DFT results

compound, symmetry, case, functional, remark, result, observed
C5FeO5, C2/c, at 4 GPa, N12-SX, -, theoretical direct band gap 4.743 eV, -
Cd₅S₃Te₂, "Imm2, no. 44", "(010) biaxial strain, ε_∥ = +1.5%, ε_⊥ = 0", LDA, doubtful: the gap is so narrow that the bands may be crossed or inverted, theoretical direct band gap 0.123 eV, -
SbSe2, C2/m, "+3% biaxial strain in the (001) plane, other dimensions held", HSE06+D3, -, theoretical direct band gap 1.485 eV; E_strained − E_unstrained 7.880 meV atom⁻¹; average in-plane stress (σ_xx + σ_yy)/2 (tensile > 0) 1.378 GPa, -
Sc5GaN6, P4/mmm, on the lattice of Sc5InN6, PBEsol0, -, theoretical direct band gap 1.816 eV, -
CuSrSeF, "P4/nmm, no. 129", -, HSE06, -, theoretical direct band gap 2.662 eV; harmonic average of the effective mass of holes over crystal directions 0.677 m_e, "CuSrSeF (P4/nmm): band gap 2.8 eV (film, UV-vis-NIR optical transmission)"
AlGa₃P₂SbAs, "P1, no. 1", at 1 gigapascals, HSE06, -, theoretical direct band gap 1.074 eV, -
scheelite ZrGeO₄, -, "(001) biaxial strain, ε_∥ = -1.5%, ε_⊥ = 0", LDA, -, theoretical direct band gap 4.140 eV, -
Pb₅Zn₂S₅Se₂, "Cm, no. 8", -, SCAN, -, theoretical direct band gap 1.411 eV, -
cinnabar (HgS), P3221, -1.5% biaxial strain in the (11-20) plane, r2SCANh, -, theoretical direct band gap 2.483 eV, "unstrained HgS (cinnabar (alpha), P3121): band gap 2.1 eV (direct)"
TaNi₂LuO₆, "R3, no. 146", -, HSE06, -, theoretical direct band gap 4.825 eV; shear modulus (VRH average) 78.77 GPa; modulus of elasticity (Hill average) 205.8 GPa; C11 289.3 GPa; C12 138.4 GPa; C13 120.9 GPa, -
AlB₆As₇, "R3, no. 146", -, PBEsol+D3, -, theoretical direct band gap 2.318 eV, -
Sn₂SeTe, "Cm, no. 8", uniaxial strain ε = -1% along [100], r2SCAN, -, theoretical direct band gap 0.922 eV, -
CH₈AsN₃O₄, "P2₁/c, no. 14", at 4 gigapascals, DSH, -, theoretical direct band gap 8.010 eV, -
Ba4YSbS8, Cmmm, -, PBE0, -, theoretical direct band gap 1.978 eV, -
Ge2S5, C2/m, -, HSE06, -, theoretical direct band gap 2.138 eV, -
C₆H₉N₃Se₂, "P2₁, no. 4", -, rVV10, -, theoretical direct band gap 1.067 eV, -
LiAgIn2Sn2Se8, Imm2, -, PBE0, -, theoretical direct band gap 1.723 eV, -
HgZn4S3Se2, Imm2, -, HSEsol+SOC, -, theoretical direct band gap 1.678 eV, -
ZnTlN3O6, R3, on the lattice of CdTlN3O6, DD-RSH-CAM, -, theoretical direct band gap 6.240 eV, -
Zn₅BeS₄Te₂, "R3, no. 146", -, evGW0@r2SCAN, -, theoretical direct band gap 2.595 eV; median energy of optical transitions 6.915 eV, -
BaSrZr2As4O16, C2/m, +2.4% shear strain between [010] and [001], revPBE0, -, theoretical direct band gap 6.315 eV, -
BaSb₃, "P2₁/c, no. 14", -, evGW@r2SCAN, -, theoretical direct band gap 1.155 eV, -
C₆H₄IN₃, "Fdd2, no. 43", -, HSE06+D3(BJ), -, theoretical direct band gap 4.024 eV; harmonic average of the effective mass of holes over crystal directions 1.876 m_e, -
Lu₂S₃, "Pnma, no. 62", uniaxial strain ε = +1% along [001], HSEsol, -, theoretical direct band gap 1.446 eV, -
K2PdO2, Immm, -, DD-r2SCANH, -, theoretical direct band gap 4.283 eV, -
NaAu3ZrTe4, P-42m, -2.4% biaxial strain in the (100) plane, DD-r2SCANH, -, theoretical direct band gap 1.484 eV, -
Ag2GeSTe2, Cmc21, "+1.6% uniaxial strain along [100], other dimensions held", r2SCAN, -, theoretical direct band gap 0.398 eV, -
cubic SrHfO3, Pm-3m, started as Pmmm, GW (G0W0 from PBE), -, theoretical direct band gap 5.867 eV, "SrHfO3 (Pnma): band gap 6.1 eV (film, spectroscopic ellipsometry)"
Sc₂Ba₂O₅, "P4/mmm, no. 123", at 9 gigapascals, HSE06, doubtful: two programs disagree under PBEsol, theoretical direct band gap 3.067 eV, -
rhombohedral As₂Te₃, -, (0001) in-plane biaxial strain of +2.25%, TASK, -, theoretical direct band gap 0.177 eV, "unstrained As2Te3 (monoclinic, C2/m): band gap 1.0 eV (0 K)"
Zn₂SSe, "R3m, no. 160", -, HSE06@PBE, -, theoretical direct band gap 2.515 eV, -
orthorhombic AgCNS, -, "ε = +2% along [001], all other strain components zero", r2SCAN, -, theoretical direct band gap 2.717 eV, -